DFT results

Calculations on a sheet of PtHfS2Se2 (under an in-plane biaxial strain of +0.8%) with PBE0@PBE yield a calculated minimum vertical band gap of 2.445 eV.

Calculations on beta-BiI with HSE06@PBE yield a calculated minimum vertical band gap of 1.180 eV. When it is measured, the band gap is 0.09 eV (ARPES).

Calculations on Bi4ZnMgO12 (space group #6) (biaxially strained by -0.8% in the (001) plane) with HSE03 yield a calculated minimum vertical band gap of 0.768 eV.

With GLLB-SC, we obtain for KCuBrI (space group R3m) (at 1.5 GPa) a calculated minimum vertical band gap of 3.539 eV.

Calculations on PtHfS4 (space group #10) with HSE06 hybrid DFT yield a calculated minimum vertical band gap of 1.938 eV.

With GW (G0W0 from PBE), we obtain for Al4PSb3 (space group #25) a calculated minimum vertical band gap of 1.254 eV.

With GFN1-xTB (tight binding), we obtain for HfSi4C5 (space group #160) (in the unit cell of TiSi4C5) a calculated minimum vertical band gap of 1.466 eV.

With DFT (PBEsol), we obtain for Li4H4SeSO10 (space group P1) (+0.5% uniaxial strain along [100]) a calculated minimum vertical band gap of 4.287 eV.

With DFT-LDA, we obtain for W3S5Se (space group #8) ((001) plane strained biaxially by +3%, remaining dimensions unchanged) a calculated minimum vertical band gap of 0.626 eV.

With HSE06@PBE, we obtain for Sn2GeSi3N8 (space group #6) (biaxially strained by +1% in the (001) plane) a calculated minimum vertical band gap of 3.406 eV.

With DFT (PBE), we obtain for calcite-type ScBO3 (space group #167) a calculated minimum vertical band gap of 4.181 eV.

With GLLB-SC, we obtain for Pb3SeTe2 (space group #187) a calculated minimum vertical band gap of 1.217 eV.

With HSE06 hybrid DFT, we obtain for ScSbSe2Te (space group #160) a calculated minimum vertical band gap of 1.031 eV.

Calculations on cubic PbTiO3 (space group Pm-3m) with DFT (PBE) yield a calculated minimum vertical band gap of 1.647 eV.

With HSE06 hybrid DFT, we obtain for a sheet of Cu2WS4 (+4% biaxial strain in its plane) a calculated minimum vertical band gap of 2.611 eV.

Calculations on TiSiO4 (space group #65) (biaxially strained by -1.6% in the (010) plane) with TPSS yield a calculated minimum vertical band gap of 1.279 eV.

With GLLB-SC, we obtain for InAlP2 (space group P-4m2) (+1% biaxial strain in the (001) plane) a calculated minimum vertical band gap of 2.513 eV. Experimentally, In0.5Al0.5P (zincblende random alloy, F-43m) has a smallest direct gap of 2.6 eV (film, low-temperature optical absorption).

Calculations on InGaZnO4 (space group R3m) (-1% biaxial strain in the (0001) plane) with MS2 yield a calculated minimum vertical band gap of 1.280 eV. When unstrained InGaZnO4 (R-3m) is measured, the band gap is 3.27 eV (powder, optical gap).

With revTPSS, we obtain for LiInS2 (space group R3m) a calculated minimum vertical band gap of 0.876 eV. Measurements on LiInS2 (orthorhombic wurtzite-type (beta-NaFeO2 type), Pna21) find a band gap of 3.57 eV (single crystal, 300 K, optical absorption edge).

Calculations on Mg4CBr4 (space group #139) (at 1.5 GPa) with DFT (PBEsol) yield a calculated minimum vertical band gap of 0.986 eV.

Calculations on Hf2CaSrO6 (space group #121) (biaxially strained by -3.6% in the (001) plane) with DFT (PBE) yield a calculated minimum vertical band gap of 4.229 eV.

With DFT-LDA, we obtain for SnTiO4 (space group #186) a calculated minimum vertical band gap of 3.748 eV.

Calculations on TlNaGeF6 (space group #216) with GW (G0W0 from PBEsol) yield a calculated minimum vertical band gap of 8.726 eV.

With HSE06@PBE, we obtain for CdZn3F8 (space group #221) a calculated minimum vertical band gap of 5.223 eV.